Within PBEsol, TiGeSe (P4/nmm, #129) is found to have a volume of 16.6 Å³ per atom.
Within N12, Ni<sub>6</sub>Ag<sub>2</sub>Sn<sub>4</sub>BiSb (P1, #1) is found to have a density of states within about 0.4 eV of the Fermi level of 0.481 states/eV per atom.
GeGaPSe (P3m1, #156) was studied in BLYP+D3, where its shear modulus (Hill average) equals 24.68 GPa, its Young's modulus (Hill average) equals 60.34 GPa, its elastic constant C11 equals 100.1 GPa, its elastic constant C12 equals 17.53 GPa, its elastic constant C13 equals 19.19 GPa and its elastic constant C33 equals 40.90 GPa.
V<sub>2</sub>WFe (Fm-3m, #225) was studied in BLYP, where its Poisson's ratio (Hill average) equals 0.311, its longitudinal speed of sound in a polycrystal equals 5.724 km/s, its transverse speed of sound in a polycrystal equals 2.995 km/s and its elastic Debye temperature equals 416.6 K.
WC-type tantalum(III) nitride (sheared by +6.75% between the [1-100] and [11-20] axes) was studied in PET-OMat-S (machine-learned potential), where its energy relative to the unstrained cell equals 34.79 meV/atom and its shear stress equals 15.01 GPa.
IrCo4Ni3 (P3m1) was studied in r²SCAN, where its energy of formation equals 0.05 eV per atom.
Within SOGGA, strontium hexafluorogermanate (SrGeF<sub>6</sub>) (R-3m, #166) is found to have a bulk modulus of 64 GPa.
Within HSE06, BaAl<sub>2</sub>PbO<sub>6</sub> (R-3, #148) is found to have a calculated smallest direct gap of 4.557 eV and a hole mass (harmonic mean over directions) of 1.508 m_e.
Within HSE06, NbIr<sub>2</sub>Cu<sub>3</sub>Al<sub>2</sub> (P3m1, #156) is found to have a density of states within about 0.2 eV of the Fermi level of 0.332 states/eV per atom.
W<sub>2</sub>Ru<sub>7</sub>Pt (P3m1, #156) was studied in SevenNet-0 (machine-learned potential), where its volume equals 14.7 Å³ per atom.
PtNiSi2 (Pm) (+0.8% biaxial strain in the (001) plane) was studied in r²SCAN, where its lattice constant a equals 5.401 Å, its lattice constant b equals 3.490 Å, its lattice constant c equals 11.57 Å, its density equals 9.441 g/cm³, its mean distance to the nearest neighbour equals 2.333 Å and its shortest distance from Ni to its first shell of neighbours equals 2.259 Å.
Within PBEsol, Ti4NbCo5 (P4/mmm) (at 12 GPa) is found to have a spin polarisation near the Fermi level of 9.56 %.
TiPtSe<sub>4</sub> (P2/m, #10) was studied in r²SCAN+D3(BJ), where its density equals 7.056 g/cm³, its mean distance to the nearest neighbour equals 2.530 Å, its lattice constant a equals 5.919 Å, its lattice constant b equals 3.640 Å, its lattice constant c equals 6.104 Å and its β of the conventional cell equals 91.25 °.
TiGaCl6 (R-3) was studied in SevenNet-0 (machine-learned potential), where its shear modulus (Hill average) equals 17.55 GPa, its Young's modulus (Hill average) equals 40.03 GPa, its elastic constant C11 equals 34.11 GPa, its elastic constant C12 equals -0.21 GPa, its elastic constant C13 equals 14.14 GPa and its elastic constant C33 equals 58.26 GPa.
dinickel silicide (Ni<sub>2</sub>Si) (Pnma, #62) was studied in r²SCAN+rVV10, where its density of states within about 0.4 eV of the Fermi level equals 0.393 states/eV per atom.
As measured, NaUO3 (Pnma) has an ordered moment of 0.2 μB (for U, low-temperature neutron powder diffraction). Within TASK, sodium uranate(V) (NaUO<sub>3</sub>) (Pm-3m, #221) is found to have a largest spin moment on one atom of 1.138 μB.